Pt2B (P63/mmc) by r2SCAN+D4 -> a 2.918 angstrom, c lattice constant 10.309 angstrom
L12 ScRh3 by revTPSS -> cell volume per atom 14.6 Å³ per atom [measured: volume 14.93 Å³/atom (diffraction)]
beta-RuP4 (P-1) by SCAN -> heat of formation -0.53 eV/atom
Zr2Co (I4/mcm) by optB86b-vdW -> spin moment of zirconium 0.00 μB, spin moment of cobalt 0.00 μB
hcp Er by DFT-LDA -> bulk modulus B_0 48 GPa [measured: bulk modulus 44.4 GPa (CRC handbook value)]
Ca3Ga3TaSi2O14 (P321) by r²SCAN -> shear modulus (isotropic average) 41.1 GPa, isotropic modulus of elasticity E 110 GPa, isotropic Poisson's ratio 0.338, elastic constant C11 160 GPa, elastic constant C12 77.8 GPa, elastic constant C13 80.5 GPa [measured: C11 156.4 GPa (296 K, at constant electric field), C12 83.15 GPa (4.2 K, ultrasonic pulse-echo), C13 70.6 GPa (4.2 K, ultrasonic pulse-echo)]
orthorhombic Al2W3O12 by r²SCAN -> shear modulus (isotropic average) 42.1 GPa, isotropic modulus of elasticity E 100 GPa, isotropic Poisson's ratio 0.191, elastic constant C11 87.3 GPa, elastic constant C12 16.4 GPa, elastic constant C13 12.2 GPa
ScCu2 (I4/mmm) by r2SCAN+D4 -> a 3.254 angstrom, c lattice constant 8.298 angstrom
EuBiW2O9 (Pnma) by B3LYP -> spin moment of europium 5.89 μB
zircon TbVO4 by optB88-vdW -> a 7.183 angstrom, c lattice constant 6.324 angstrom [measured: a = 7.183, c = 6.331 Å (tetragonal zircon, diffraction)]
millerite (NiS) by GGA-PBEsol -> a 9.416 angstrom, c lattice constant 3.098 angstrom [measured: a = 9.616, c = 3.152 Å (millerite)]
corundum-type V2O3 by rev-vdW-DF2 -> spin moment of vanadium 1.06 μB [measured: ordered moment 1.2 μB (for V)]
Bi2Ge3O9 (P6_3/m) by r²SCAN -> heat of formation -1.63 eV/atom
wolframite-type MgWO4 (P2/c) by BLYP -> calculated energy band gap 3.22 eV [measured: band gap 4.06 eV (wolframite, direct, optical absorption)]
matlockite-type PbBrF by r2SCAN+D4 -> shear modulus (isotropic average) 18.9 GPa, isotropic modulus of elasticity E 49.6 GPa, isotropic Poisson's ratio 0.315, elastic constant C11 81.0 GPa, elastic constant C12 42.0 GPa, elastic constant C13 36.7 GPa
Os (P63/mmc) by PBE+D3 -> cell volume per atom 14.0 Å³ per atom [measured: volume 13.98 Å³/atom (diffraction)]